Simulation summary

[r2SCAN] AgCrTe₂ (R3m): density = 6.54 g/cm³, energy above competing phases = 31 meV/atom, cohesive energy = 3.03 eV/atom
[HSE06] TlAuSe₂ (P4/mbm): net magnetic moment = 0.00 μB/atom
[the learned potential PET-MAD, at its own relaxed structure and not DFT's] BaPb₃O₆ (P4mm): volume in a learned potential, at its own relaxed structure = 15.87 Å³ per atom, formation energy in a learned potential, at its own relaxed structures = -1.437 eV per atom, energy above rivals in a learned potential, at its own relaxed structures = 86 meV per atom
[r²SCAN+U+rVV10] potassium hexachloromanganate(IV) (Fm-3m): calculated least direct gap = 1.07 eV
[PBE+U] Mn7V2O10 (P-1): formation energy = -2.08 eV/atom
[r2SCAN] Mn2FeSi (Cmcm): density = 6.65 g/cm³, cohesive energy = 4.17 eV/atom, states at Fermi level = 0.33 per eV per atom
[r2SCAN] Ag₇CuAs₄O₁₄Cl (Cc): volume = 14.2 Å³/atom; vs experimental value: volume 14.18 Å³/atom (diffraction)
[r2SCAN] Pa₂NiP₂ (P6₃/mmc): volume = 18.8 Å³/atom